First-principles data

When Ba4Bi2O in I4/mmm, No. 139 is calculated with r²SCAN, the bulk modulus B is 35 GPa.

We ran r²SCAN on CsRh2As2 in I4/mmm and found that its bulk modulus B is 52 GPa.

When Be35MoO36 in P3m1, No. 156 is calculated with r²SCAN, the bulk modulus B is 220 GPa.

We ran r2SCAN+rVV10 on Ti4C3 in C2/m and found that its bulk modulus B is 206 GPa.

When LaAlGe2O7 in P21/c, No. 14 is calculated with r²SCAN, the bulk modulus B is 142 GPa.

We ran r²SCAN on defect chalcopyrite zinc gallium telluride and found that its bulk modulus B is 35 GPa. In the lab, ZnGa2Te4 (alloy, I-42m) shows a bulk modulus of 39.8 GPa (295 K, diamond-anvil X-ray diffraction to 12.1 GPa).

When W3MoSe8 in P-6m2, No. 187 is calculated with r2SCAN+D4, the bulk modulus B is 48 GPa.

When La2PbHO in P4/nmm, No. 129 is calculated with r2SCAN+rVV10, the bulk modulus B is 61 GPa.

When GaHf6N4 in Cmcm, No. 63 is calculated with r²SCAN, the bulk modulus B is 216 GPa.

When Ta2Pt3S8 in Pbam, No. 55 is calculated with r2SCAN+rVV10, the bulk modulus B is 42 GPa.

We ran GGA-PBEsol on ThNi2Si2 in I4/mmm, No. 139 and found that its bulk modulus B is 165 GPa.

When Ta (elemental tantalum) in Im-3m, No. 229 (nonmagnetic calculation) is calculated with r²SCAN, the bulk modulus B is 204 GPa. Experimentally, Ta (bcc, Im-3m) has a bulk modulus of 191 GPa.